DFT results

- fergusonite LaNbO4 in C2/c, +3% biaxial strain in the (001) plane: CHGNet 0.3.0 (machine-learned potential) average volume per atom 14.6 A^3/atom [measured: unstrained LaNbO4 (C2/c): volume = 13.85 Å³/atom (diffraction)]